Calculated properties

HfNi2Si2 (I4/mmm)
functional: PBEsol
ρ(300 K): 12.0 μΩ·cm

Sr2ZrTiO6 (C2/m), +1.6% biaxial strain in the (001) plane, other dimensions held
functional: rMS-RPBEl
E(ε) − E(0): 6.718 meV per atom
mean in-plane stress (negative in compression): 5.341 GPa

tetragonal Pt2Ta (#139)
functional: RPA@r2SCAN
ΔH_f: -0.81 eV per atom

alpha-GeTe (#160)
functional: DD-r2SCANH
computed band-gap energy: 0.68 eV
experiment: optical gap = 0.5 eV

orthorhombic Be2Hg2STe3 (#25), biaxially strained by -3% in the (001) plane
functional: HSE06
a-axis lattice constant: 3.979 Å
lattice constant b: 4.042 Å
lattice constant c: 12.54 Å
volumetric mass density: 6.869 g/cc
average nearest-neighbor distance: 2.486 Å
shortest Hg nearest-neighbour distance: 2.569 Å

SrTe (P63/mmc), at 6 GPa
functional: HSE06
volume strain ε_V: -12.54 %

In4HfO8 (C2/m)
functional: PBEsol
bulk elastic modulus: 122 GPa

monoclinic Al2InN4Sc (#8)
functional: HSE06
ΔH_f: -0.97 eV per atom

tetragonal CoGe2IrLu (#119), biaxially strained by +0.75% in the (001) plane
functional: PET-OMat-S (machine-learned potential)
remark: without LO-TO splitting
highest Γ-point phonon frequency: 293 cm^-1

trigonal AlBGa2P4 (#156), (10-10)-plane biaxial strain: +3%, cell clamped out of plane
functional: PBEsol
remark: without LO-TO splitting
highest Γ-point phonon frequency: 647 cm^-1

tetragonal Au2PSr (#119)
functional: SCAN+rVV10
remark: doubtful: it includes the strain energy of another functional's geometry
ΔH_f: -0.82 eV per atom

rhombohedral HgInPSe (#160)
functional: TM
remark: doubtful: the gap is so narrow that the bands may be crossed or inverted
computed minimum direct band gap: 0.110 eV

trigonal S3Se5Sn3Ti (#156), +1.6% [1-100] uniaxial strain
functional: PET-MAD-S 1.6+D3(BJ) (machine-learned potential)
minimum optical phonon frequency ω_min at the Γ point (imaginary modes negative): 15.61 cm^-1

fluorite CaF2
functional: AM05
computed band-gap energy: 7.40 eV
experiment: band gap = 12.0 eV (approximate value)

α-Ti (#194), +1% [0001] uniaxial strain
functional: MS-PBEl
atomic volume: 17.5 Å3/atom
experiment: unstrained Ti (P63/mmc): volume = 17.66 Å³/atom (diffraction)

orthorhombic AlAuInSc (#47)
functional: PBEsol
remark: without LO-TO splitting
highest Γ-point phonon frequency: 284 cm^-1